LuNiP (F-43m) was studied in DFT-r2SCAN, where its frequency of the lowest Γ-point optical mode (negative values denote imaginary frequencies) equals 204.7 cm⁻¹. NbWGe2Si2 (Cm) (-1% biaxial strain in the (001) plane) was studied in SevenNet-l3i5 (machine-learned potential), where its strain energy equals 2.790 meV atom⁻¹ and its half-trace of the in-plane stress tensor (compression negative) equals -3.031 GPa. Within PET-OMat-S (machine-learned potential), AlNbC2 (P3m1, #156) is found to have a heat of formation of 0.09 eV/atom. A freestanding sheet of GeSe (under an in-plane biaxial strain of +1.5%) was studied in DFT-PBEsol, where its IP equals 4.52 eV. CuSO4 (F-43m) (at 1.5 GPa) was studied in DFT-r2SCAN, where its unit cell dimension a equals 7.741 Å, its mass per unit volume equals 2.285 g/cm3, its mean nearest-neighbor separation equals 1.531 Å and its mean distance between the copper site and the 4 closest atoms equals 1.893 Å. As measured, CuSO4 (chalcocyanite, Pnma) at ambient pressure has a density of 3.89 g/cm³ (calculated from the cell, X-ray cell). AgInBi2 (Immm, #71) was studied in DFT-PBE, where its mass per unit volume equals 9.290 g/cm3, its mean nearest-neighbor separation equals 3.017 Å, its unit cell dimension a equals 3.622 Å, its unit-cell edge length b equals 4.602 Å, its c equals 13.74 Å and its mean distance between the bismuth site and the 12 closest atoms equals 3.607 Å. InAlAsSb (Pmm2, #25) (+1.5% biaxial strain in (100), no Poisson relaxation) was studied in SevenNet-0+D3(BJ) (machine-learned potential), where its strain energy equals 4.870 meV atom⁻¹ and its half-trace of the in-plane stress tensor (compression negative) equals 1.751 GPa. Within HSE06@PBE, BaCaW2O8 (I-4) (-1% biaxial strain in the (001) plane) is found to have a theoretical min. direct gap of 6.141 eV. ReAsF (P-6m2, #187) (at p = 0.5 GPa) was studied in r2SCAN+rVV10, where its average DOS within approximately ±0.2 eV of the Fermi level equals 0.684 states/eV per atom. Within DFT-PBEsol, LiBiS2 (P3m1, #156) (at p = 6 GPa) is found to have a mass per unit volume of 4.990 g/cm3, a mean nearest-neighbor separation of 2.557 Å and a mean distance between the lithium site and the 4 closest atoms of 2.590 Å. ZrVN2 (P-3m1, #164) was studied in DFT-PBEsol, where its unit cell dimension a equals 2.937 Å, its c equals 5.508 Å, its mass per unit volume equals 6.870 g/cm3, its mean nearest-neighbor separation equals 2.136 Å, its shortest center-to-vertex distance in the V coordination polyhedron equals 2.084 Å and its maximum first-shell bond length around vanadium equals 2.084 Å. FeO (Fm-3m, #225) (uniaxial [111] strain of +3%) was studied in DFT-PBE, where its average DOS within approximately ±0.2 eV of the Fermi level equals 0.668 states/eV per atom, its Fermi velocity averaged over the Fermi surface equals 2.877 10⁵ m/s, its spin polarization around the Fermi energy equals -99.40 %, its maximum spin magnetic moment on a single atom equals 3.736 Bohr magnetons, its strain energy equals 2.668 meV atom⁻¹ and its longitudinal stress in uniaxial tension (+) or compression (−) equals 2.717 GPa. Measurements on FeO (Fm-3m) find an ordered moment of 4.03 μB (for Fe, for the composition Fe₀.₉₉O, at 8 K, by neutron diffraction, on a powder). TaNb3C4 (Pmm2, #25) was studied in MACE-MPA-0 (machine-learned potential), where its bulk modulus K equals 300 GPa. Within DFT-PBEsol, ZrVSi4 (P2/c, #13) is found to have an average DOS within approximately ±0.4 eV of the Fermi level of 0.373 states/eV per atom. Within rigid-ion Morse (force field), Fe2O3 (R-3c) (+2% uniaxial strain along [11-20]) is found to have a strain energy of 3.399 meV atom⁻¹ and a longitudinal stress in uniaxial tension (+) or compression (−) of 5.793 GPa. Within DFT (LDA), TaNbN2 (Imm2) is found to have an electron effective mass m* of 0.45 mₑ. Within revPBE, ZrGeO4 (I-4m2, #119) (remark: doubtful) is found to have a directional harmonic mean hole mass ⟨1/mh*⟩⁻¹ of 5.667 mₑ. α-LiAlO2 (R-3m) (-1.2% biaxial strain in the (0001) plane) was studied in DFT-PBEsol, where its out-of-plane strain ε⊥ for the (0001) orientation equals 0.296 %. löllingite-type RuAs2 (+3% equibiaxial strain in (001)) was studied in DFT-PBE (remark: without LO-TO splitting), where its maximum zone-center phonon frequency (no LO-TO splitting) equals 266 cm⁻¹. TaHfS3Te (P3m1, #156) (at p = 0.5 GPa) was studied in r2SCAN+D3(BJ), where its average volume per atom equals 22.5 Å^3/atom. Within DFT-PBEsol, NaLiAg2Se2 (P4mm, #99) is found to have a heat of formation of -0.60 eV/atom. Within DFT-r2SCAN, Si4GeCSn2 (Cm, #8) is found to have a theoretical Eg of 0.00 eV. Within HSEsol, InGa2AlSb4 (P1, #1) (ordered P1 structure with 80% unlike-atom pairs) (remark: doubtful: it includes the strain energy of another functional's geometry) is found to have an E − E(Cm ordering) of -2.038 meV atom⁻¹. Within PBE+U, FeCo3Zn4O8 (Cm, #8) is found to have a unit cell dimension a of 11.46 Å, a unit-cell edge length b of 6.564 Å, a c of 5.291 Å and a lattice angle β of the conventional cell of 90.30 °. Within revPBE, CdZn5S6 (P3m1, #156) is found to have a heat of formation of -0.71 eV/atom. NbMnSi (P-62m) (+3% biaxial strain in the (0001) plane, other dimensions held) was studied in DFT-PBEsol, where its mean nearest-neighbor separation equals 2.484 Å, its shortest center-to-vertex distance in the Nb coordination polyhedron equals 2.628 Å and its maximum first-shell bond length around niobium equals 2.892 Å. Na2TaBiO6 (P4/mmm, #123) (uniaxial [100] strain of +2%) was studied in DFT-PBE, where its strain energy equals 4.828 meV atom⁻¹ and its longitudinal stress in uniaxial tension (+) or compression (−) equals 5.763 GPa. Within DFT-PBEsol, Ga3AlN3P (Cm, #8) is found to have a heat of formation of -0.52 eV/atom. Within DFT-r2SCAN, Ba2ZrSnO6 (P4/mmm, #123) (remark: doubtful: it includes the strain energy of another functional's geometry) is found to have a heat of formation of -3.08 eV/atom. Hf3SiO8 (Cmmm, #65) was studied in DFT-PBE, where its average volume per atom equals 11.3 Å^3/atom. Within DFT-PBE, SiGe (Pmm2, #25) is found to have a heat of formation of 0.02 eV/atom. Within DFT (LDA), GeScSbTe4 (R3m, #160) (-1.6% equibiaxial strain in (0001)) is found to have an average volume per atom of 28.1 Å^3/atom.